| Compound | Symmetry | Functional | Local spin moment on Co [Bohr magnetons] | measured |
|---|---|---|---|---|
| CoSb<sub>2</sub>O<sub>6</sub> | P4<sub>2</sub>/mnm | r2SCANh | 2.61 | ordered moment = 3.3 μB (for Co, give or take 0.2, extrapolated to 0 K, by neutron diffraction) |
| CoCO<sub>3</sub> | R-3c | r2SCAN+U | 2.64 | - |
| CoB | Pnma | revTPSS | 0.00 | - |
| cubic Laves phase TaCo<sub>2</sub> | - | r2SCAN+D3 | 1.50 | - |
| cubic Co<sub>3</sub>O<sub>4</sub> | - | rVV10 | 2.13 | ordered moment = 3.26 μB (spinel, for Co, 4.2 K, Co2+ on tetrahedral A sites) |
| CoS2 | Pa-3 | revTPSS | 0.93 | ordered moment = 0.85 μB (for Co, neutron diffraction) |
| alpha-Co | P6<sub>3</sub>/mmc | RPBE | 1.74 | ordered moment = 1.72 μB (for Co, 0 K, neutron diffraction) |
| B2 CoAl | Pm-3m | rVV10 | 0.00 | - |
| YCo<sub>3</sub>B<sub>2</sub> | P6/mmm | revTPSS | 0.00 | - |
| alpha-CoI<sub>2</sub> | P-3m1 | r2SCAN0 | 2.71 | - |
| rock-salt CoO | Fm-3m | revTPSS | 2.42 | ordered moment = 3.8 μB (NaCl type, for Co, extrapolated to 0 K) |
| perovskite KCoF<sub>3</sub> | - | r2SCAN+rVV10 | 2.57 | ordered moment = 3.33 μB (powder, for Co, neutron diffraction) |